crystal; space group; system; functional; result; experimental value
tetragonal Ba3In2O6; I4/mmm, no. 139; gap: HSE06, wavelength: 532, thickness: 500; r2SCAN with independent particles and HSE06's gap; "variation of the optical absorption onset with polarisation 0.01 eV; optical absorption coefficient α at 532 nm 0.00 per μm; maximum theoretical power conversion efficiency (PCE) of a solar absorber layer 500 nm thick 4.5 %; IPA optical dielectric constant 3.97"; -
ZrNbFe4; F-43m; -; r2SCAN, quasi-harmonic to first order; "r²SCAN orientation-averaged coefficient of linear thermal expansion at 300 K 7.83 ppm/K; mean α_L (r²SCAN, 300–1000 K) 8.3 ppm/K; thermodynamic Gruneisen parameter γ_th at T = 300 K from the r2SCAN meta-GGA 1.27; α_V B_T (300 K, r²SCAN) 3.48 MPa/K"; -
beta-CaCr2O4; -; -; r²SCAN; formation enthalpy -2.74 eV per atom; formation enthalpy = -1830 kJ/mol, or -2.71 eV/atom (298 K, thermochemical tables)
pyrite-type GeN2; Pa-3; -; HSE; theoretical min. direct gap 4.38 eV; -